formula & space group & case & theory & remark & result & measured \\
\hline
W2TiS6 & P-6m2 & - & LAK & doubtful: it includes the strain energy of another functional's geometry & E_f -1.0 eV per atom & - \\
C2H6O6 & #14 & under an applied pressure of 6 GPa & HSE06+D3 & - & unit cell dimension b 3.097 Å; c 11.12 Å; mass density 2.151 g cm⁻³; average nearest-neighbor distance 1.115 Å; d_min(O–first shell) 1.002 Å; longest O–X distance (X = first-shell neighbor) 1.373 Å & C2H6O6 (P21/c): b = 3.607 Å (298 K, powder X-ray diffraction, on the paper's own axes) \\
1T-HfSe2 & - & +3% [1-100] uniaxial strain & HSE06+D3 & - & theoretical band-gap energy 1.2 eV & unstrained HfSe2 (CdI2 type, P-3m1): band gap = 1.13 eV (indirect, optical absorption) \\
BaSrLaTaO6 & #8 & - & GW (G0W0@r²SCAN) & - & theoretical band-gap energy 5.3 eV & - \\
Ta3VC2P2 & #164 & - & MS-PBEl & doubtful: it includes the strain energy of another functional's geometry & E_f -0.7 eV per atom & - \\
MgPtNiIn & #216 & - & r2SCAN & - & average volume per atom 16 Å³/atom & - \\
Ta8Ni & #139 & - & MACE-MPA-0 (machine-learned potential) & - & average volume per atom 17 Å³/atom & - \\
Zn6MnO8 & #225 & - & r2SCAN & - & average volume per atom 10 Å³/atom & - \\